First-principles data

* RuPtGeSi (Pm): AM05 (remark: doubtful) D(E) averaged from about 0.2 eV below to about 0.2 eV above E_F 0.138 states/eV per atom
* ReSTe (R3m): PBE+D3(BJ) atomic volume 19.8 A^3/atom [experiment: ReSTe (F-43m): volume 21.11 Å³/atom (296 K, diffraction)]
* rock-salt RbI (Fm-3m): GW (G₀W₀@PBE) calculated electronic band gap 5.98 eV [experiment: band gap 6.1 eV (rocksalt)]
* ZrHfSe4, freestanding sheet, +3% uniaxial strain along the shortest lattice vector, other dimensions fixed: DFT-HSE06 E_vac − E_VBM 6.03 eV
* In2O (Pn-3m): DFT-PBE atomic volume 22.6 A^3/atom
* Ni3Fe2Mn (Pmmm), (100) in-plane biaxial strain of -1.2%: PET-OMat-S (machine-learned potential) strain energy 3.307 meV/atom, average of the two in-plane principal stresses (tension taken as positive) -3.924 GPa
* RuZrSi (P-62m), (11-20) in-plane biaxial strain of +3%: AM05 D(E) averaged from about 0.2 eV below to about 0.2 eV above E_F 0.461 states/eV per atom
* CuInS2, sheet: PET-MAD-S 1.6+D3(BJ) (machine-learned potential) E_f -0.35 eV/atom
* TiTaAlC (P-3m1), P-3m1 order with 0% unlike pairs: DFT-PBEsol a-axis lattice constant 3.055 Å, c 13.77 Å, calculated density 7.990 g/cc, mean nearest-neighbour (NN) spacing 2.312 Å
* HfSiO4 (F-43m), uniaxial strain ε = -3.6% along [111]: GW (G₀W₀@PBE) calculated direct band gap 7.048 eV
* Ta2ScLaO8 (Cm), uniaxial strain ε = -1.5% along [001]: SevenNet-0 (machine-learned potential) atomic volume 13.8 A^3/atom
* TiZrBa2O6 (Amm2): DFT-PBE lowest optical phonon frequency at Γ (imaginary shown as negative) 81.79 1/cm, average electronic part of the relative permittivity 5.078, directionally averaged long-wavelength refractive index 2.253
* Ge6SeTe5 (Cm), (001) in-plane biaxial strain of +1%: SCAN hole eff. mass (directional harmonic avg.) 0.170 m_e, strain energy 1.013 meV/atom, average of the two in-plane principal stresses (tension taken as positive) 0.654 GPa
* Ti7ZrN4 (Cm), (001) in-plane biaxial strain of +1%: PET-OMat-S (machine-learned potential) atomic volume 13.1 A^3/atom
* delta-SnAu (P63/mmc), uniaxial strain ε = -2% along [11-20]: WC D(E) averaged from about 0.2 eV below to about 0.2 eV above E_F 0.324 states/eV per atom, average v_F 11.53 10⁵ m/s
* Al3ScC3 (P63/mmc), uniaxial strain ε = -1% along [0001]: DFT-r2SCAN atomic volume 11.5 A^3/atom [experiment: unstrained Al3ScC3 (P63/mmc): volume 11.68 Å³/atom (diffraction)]
* SnSiO4 (C2), (100) in-plane biaxial strain of +1.5%: SevenNet-l3i5 (machine-learned potential) atomic volume 19.8 A^3/atom
* Bi2In2LuAs (P-6m2), under 1.5 GPa: DFT (LDA) atomic volume 33.3 A^3/atom
* TiMoN2 (P-6m2): DFT-PBE D(E) averaged from about 0.2 eV below to about 0.2 eV above E_F 0.340 states/eV per atom, average v_F 2.036 10⁵ m/s
* w-BN (P63mc), (0001) in-plane biaxial strain of +1.5%: DFT-PBEsol atomic volume 6.1 A^3/atom [experiment: unstrained BN (F-43m): volume 5.91 Å³/atom (diffraction)]
* Zr3HfCN3 (P3m1), strained +2.25% in shear between [1-100] and [0001]: WC D(E) averaged from about 0.2 eV below to about 0.2 eV above E_F 0.270 states/eV per atom
* ReMoS3Se (P3m1), uniaxial strain ε = +1.5% along [1-100]: rev-vdW-DF2 D(E) averaged from about 0.2 eV below to about 0.2 eV above E_F 0.443 states/eV per atom
* In2AsSb (P3m1): DFT-PBEsol atomic volume 31.4 A^3/atom
* HfZr2TiO8 (I-4), +2% biaxial strain in the (001) plane: DFT-r2SCAN a-axis lattice constant 5.125 Å, c 10.32 Å, calculated density 6.574 g/cc, mean nearest-neighbour (NN) spacing 1.991 Å, smallest first-neighbour distance of oxygen 1.867 Å, longest O–neighbour distance in the first coordination sphere 2.214 Å
* Re2W2S3Se5 (P3m1): DFT (LDA) (remark: doubtful: it includes the strain energy of another functional's geometry) E_f -0.50 eV/atom
* Al10MoW (P312), uniaxial strain ε = -0.75% along [1-100]: DFT (LDA) atomic volume 14.8 A^3/atom
* wurtzite InAs (P63mc), (0001) in-plane biaxial strain of +3%: DFT-PBE lowest optical phonon frequency at Γ (imaginary shown as negative) 40.22 1/cm
* Ru6HfSrSi4 (P6/mmm): revTPSS D(E) averaged from about 0.4 eV below to about 0.4 eV above E_F 0.830 states/eV per atom
* GaPbLi2 (P4/mmm): PBE+D3 E_f -0.29 eV/atom
* Ni6VNb (C2/m), uniaxial strain ε = +1% along [001]: DFT-PBE D(E) averaged from about 0.2 eV below to about 0.2 eV above E_F 0.533 states/eV per atom
* GeSiO4 (P2/c), (001) in-plane biaxial strain of +2%: DFT-PBE CBM effective mass 0.29 m_e
* TiCu2MgO4 (C2/m), (100) in-plane biaxial strain of +3%: DFT-PBE CBM effective mass 1.04 m_e